Simulation summary

* C1 Na2 S3 in C2/c, #15, neutral C vacancy, 36-atom cell, from the pure elements: PET-OMAD-S (machine-learned potential) ΔEf -0.29 eV
* Ca1 La2 Te3(10-10) slab in P-3m1, #164, 3.9 Å film: DFT-r2SCAN density of states within about 0.2 eV of the Fermi energy 1.113 states/eV per atom
* In7P2Sb5 in Cm, neutral In vacancy (site 7 of 7), 42-atom cell: DFT-r2SCAN (remark: doubtful) net spin magnetic moment per cell 1 Bohr magnetons
* Al2 As2 B1 N1 in Cm, #8: DFT-PBEsol volume per atom 15.2 Å3/atom
* Ge1 O4 Si1 in P-42_1m, #113, neutral Si-on-Ge antisite, 24-atom cell, from the pure elements: DFT (LDA) (remark: doubtful: it includes the strain energy of another functional's geometry) ΔEf -3.48 eV
* Hf2 P2 Pd1(11-20) slab in P6_3/mmc, #194, 7.8 Å film: DFT-PBEsol density of states within about 0.2 eV of the Fermi energy 0.392 states/eV per atom
* RbLiTeCl6 in P312, (11-20) surface, 6.6 Å film: DFT-HSE06 electron affinity 4.53 eV
* Ge1 Si3 V1 W1 in Amm2, #38, Mo-for-W substitution, 1 in 6: DFT-r2SCAN energy of substitution -0.45 eV
* cubic CaSiO3 perovskite in Pm-3m: DFT (LDA) bulk modulus 250 GPa; vs lab value: bulk modulus = 236 GPa (cubic perovskite, 300 K, isothermal, compression)
* La1 Sn2 Y1 in Pm, #6: MACE-MPA-0 (machine-learned potential) volume per atom 30.1 Å3/atom
* La2 Rh4 Si3 Ti1 in C222, #21, Zn-for-Si substitution (4-fold site), 1 in 9: DFT-HSE06 energy of substitution 1.44 eV
* IrGe in Pnma, (100) surface, 13.9 Å film: r2SCAN+D3(BJ) density of states within about 0.2 eV of the Fermi energy 0.510 states/eV per atom
* Mg1 Pd2 Zr1(110) slab in P4/mmm, #123, 4.5 Å film: PET-OMAD-S (machine-learned potential) γ_surf 1.25 J m⁻²
* Ag2 Ru1 V1(101) slab in P4/nmm, #129, 8.6 Å film: SCAN+rVV10 E_vac − EF 4.45 eV
* Ga1 Pd1 Y1(001) slab in Pnma, #62, 11.3 Å film: DFT-r2SCAN E_vac − EF 3.14 eV
* YTaN2O in Pmc21, (010) surface, 10.9 Å film: DFT-r2SCAN valence band maximum below the vacuum level 5.10 eV
* 211 MAX phase V2AlC: mBEEF density of states within about 0.4 eV of the Fermi energy 0.538 states/eV per atom
* Ba5Nb4O15 in P-3m1: DFT-r2SCAN (remark: doubtful) directionally averaged hole effective mass (harmonic mean) 2.015 m0
* hcp Ba in P6_3/mmc, #194, neutral lattice vacancy, 36-atom cell, from the pure elements: r2SCAN+D3(BJ) (remark: doubtful: it includes the strain energy of another functional's geometry) ΔEf 1.23 eV
* Al2SSe2 in I41md, Te substituting for S, 1 in 6: DFT-PBEsol energy of substitution 0.94 eV
* BaMg2 in P63/mmc: DFT-r2SCAN volume per atom 33.8 Å3/atom; vs lab value: volume = 34.16 Å³/atom (diffraction)
* Ga4 Mo2 Zr1 in I4/mmm, #139: DFT-r2SCAN density of states within about 0.4 eV of the Fermi energy 0.494 states/eV per atom, Hill-averaged shear modulus GH 77.54 GPa, Hill Young's modulus EH 200.9 GPa, elastic stiffness c11 281.1 GPa, elastic stiffness c12 132.5 GPa, elastic stiffness c13 80.55 GPa
* Hf2Ni12Si7 in P-3, As substituting for Si (6-fold site), 1 in 14: r2SCAN+SOC (remark: doubtful: the average over energy may be far from the value at the Fermi level itself, and can even change the other way) density of states within about 0.4 eV of the Fermi energy 0.492 states/eV per atom
* titanite-type CaAlSiO4F, Ni-for-Al substitution, 1 in 6: optB88-vdW+U net spin magnetic moment per cell 3 Bohr magnetons, maximum spin magnetic moment on a single atom 2.127 Bohr magnetons
* In3Te4 in P-43m, Cd substituting for In, 1 in 12: DFT-PBEsol density of states within about 0.4 eV of the Fermi energy 0.400 states/eV per atom
* Hf1 S9 Se1 Sn4 in Cm, #8, freestanding sheet, 1 layer: rVV10 energy of cleavage 0.35 J m⁻²
* tetragonal BaTiO3, Rb-for-Ba substitution, 1 in 8: optB88-vdW (remark: doubtful: it includes the strain energy of another functional's geometry) energy of substitution 4.63 eV
* C2 Ge2 Si1 Sn1 in P1, #1: MACE-MPA-0 (machine-learned potential) (remark: doubtful: it relaxed to a cell whose proportions differ from the given one's by over 8%) volume per atom 16.4 Å3/atom
* Pt1 Y3 Zn2 in P-3m1, #164, neutral Y vacancy (8-fold site), 36-atom cell, from the pure elements: WC (remark: doubtful: it includes the strain energy of another functional's geometry) ΔEf 2.63 eV
* Ga3 Nb4 Ta1 in C2/c, #15: DFT-r2SCAN unit-cell parameter a 11.47 Å, cell length b 10.27 Å, c lattice constant 5.103 Å
* Bi2 In3 Sb1 Te9 in Cm, #8: rVV10 (remark: without LO-TO splitting) highest Γ-point phonon frequency 146 cm^-1
* S7 Se1 Sn3 Zr1 in P1, #1, Bi-for-S substitution (site 3 of 7), 1 in 14: r2SCAN+D3(BJ) mean dopant–neighbour distance over the 3 closest atoms 2.796 Å, change in average atomic volume 6.168 %